Within DFT (PBEsol), Mg3ZrAu4 (Im-3m) is found to have a cell volume per atom of 18.0 Å³/atom. Within MS-B86bl, W<sub>4</sub>TaTi (Cmmm) is found to have a cell volume per atom of 16.1 Å³/atom. TiCo5 (Cmmm) was studied in DFT (PBEsol), where its cell volume per atom equals 10.9 Å³/atom. SbScSe<sub>2</sub>Te (Cm) was studied in rVV10, where its cell volume per atom equals 28.7 Å³/atom. MgZrSi (P-6m2) was studied in hybrid DFT (HSE06), where its cell volume per atom equals 18.3 Å³/atom. Within MS0, pyrochlore Ta<sub>2</sub>Ca<sub>2</sub>O<sub>7</sub> is found to have a cell volume per atom of 13.0 Å³/atom. Experimentally, Ta2Ca2O7 (Fd-3m) has a volume of 12.67 Å³/atom (diffraction). FeMn<sub>5</sub> (Cmmm) was studied in DFT (PBEsol) (remark: doubtful), where its cell volume per atom equals 10.6 Å³/atom. TeS<sub>2</sub> (R-3m) was studied in r2SCAN+D3(BJ), where its cell volume per atom equals 24.8 Å³/atom. zircon-type LuVO4 (I41/amd) was studied in PET-MAD-S 1.6 (machine-learned potential), where its cell volume per atom equals 12.7 Å³/atom. Experiment gives it a volume of 12.80 Å³/atom (298 K, diffraction). Within PET-OMAD-S (machine-learned potential), Mg2ZrO4 (C2/m) is found to have a cell volume per atom of 12.9 Å³/atom. Within DFT (PBEsol), NaK<sub>7</sub>Se<sub>4</sub> (P-43m) is found to have a cell volume per atom of 35.5 Å³/atom. Zr<sub>2</sub>HfS<sub>3</sub>Se<sub>3</sub> (P3m1) was studied in rVV10, where its cell volume per atom equals 24.4 Å³/atom.